Simulation summary

According to DFT (LDA), a free-standing 2D crystal of CrCl3 has an ionisation energy of 6.46 eV.
At the HSE06@PBE level, defect chalcopyrite CdGa2Se4 (I-4) ((001)-plane biaxial strain: -1%) shows a computed lowest direct bandgap of 2.099 eV. Experimentally, unstrained CdGa2Se4 (thiogallate, I-4) has a smallest direct gap of 2.32 eV (300 K, allowed transition, optical).
At the PET-OMat-S (machine-learned potential) level, NbMo (Cmmm) ((100)-plane biaxial strain: -1.5%) shows a frequency of the lowest Γ-point optical mode (negative values denote imaginary frequencies) of 189.3 1/cm.
According to GW (G0W0 from PBE), Cu2InGaO4 (P-3m1) has a computed lowest direct bandgap of 2.339 eV.
At the DFT (PBEsol) level, Cu5FeSe6 (P3m1) ((0001)-plane biaxial strain: +3%) shows an average DOS within approximately ±0.4 eV of the Fermi level of 0.614 states/eV per atom, a spin polarisation of the electronic states near the Fermi level of -33.16 %, a max. atomic spin moment ms of 2.516 μB and a mean in-plane stress σ∥ (positive = tensile) of 3.010 GPa.
At the vdW-DF2 level, CaSrO4 (I422) (-1.5% uniaxial strain along [001]) shows a strain energy of 2.448 meV/atom and a uniaxial stress σ (positive in tension) of -3.267 GPa.
According to DFT (r2SCAN), Au2In2SeS3 (C2) has a Voigt–Reuss–Hill shear modulus of 12.11 GPa, a VRH Young's modulus of 30.90 GPa, a Voigt-Reuss-Hill Poisson ratio ν_VRH of 0.275, a polycrystalline longitudinal elastic wave velocity vl of 2.453 km s⁻¹ and a vt (polycrystal) of 1.366 km s⁻¹.
According to DFT (r2SCAN), Hf2ZrS6 (R-3) ((0001)-plane biaxial strain: +2.25%) has a computed lowest direct bandgap of 1.817 eV.
At the GW (G0W0 from PBE) level, LaYO3 (P3m1) (at p = 7.5 GPa) shows a computed band gap of 5.69 eV.
At the DFT (PBE) level, a free-standing 2D crystal of Sc2Ge2Se5 (in-plane εxx = εyy = -1%) (remark: doubtful) shows a conduction-band effective mass of 1.09 mₑ.
According to optB88-vdW, ZrSiC2 (P63mc) (-2.25% axial strain in the [0001] direction) has a computed lowest direct bandgap of 0.985 eV.
According to DFT (PBEsol), rock-salt CsH (Fm-3m) has a volume per atom of 30.5 Å^3/atom. When CsH (Fm-3m) is measured, the volume is 32.40 Å³/atom (diffraction).
According to SevenNet-l3i5 (machine-learned potential), Hf4TiC5 (R-3m) has an elastic constant C44 of 187.1 GPa, a Voigt-Reuss-Hill Poisson ratio ν_VRH of 0.209, a polycrystalline longitudinal elastic wave velocity vl of 6.490 km s⁻¹, a vt (polycrystal) of 3.934 km s⁻¹ and an elastic Debye temperature θD of 563.9 K.
According to hybrid DFT (HSE06), β-Si3N4 (P63/m) ((0001)-plane biaxial strain: +1.6%) has a computed band gap of 5.81 eV. In experiments on unstrained Si3N4 (amorphous), the band gap is 5.0 eV (298 K).
At the DFT (PBEsol) level, Pt4Ni4Pd3Si5 (Pm) (applied [010]–[001] shear of +0.75%) shows a mean NN distance of 2.339 angstrom, a distance from palladium to the closest atom in its first coordination shell of 2.378 angstrom and a maximum first-shell bond length around palladium of 2.982 angstrom.
At the GW (G0W0 from PBE) level, HfTi2SiO8 (Pmm2) shows a computed band gap of 3.67 eV.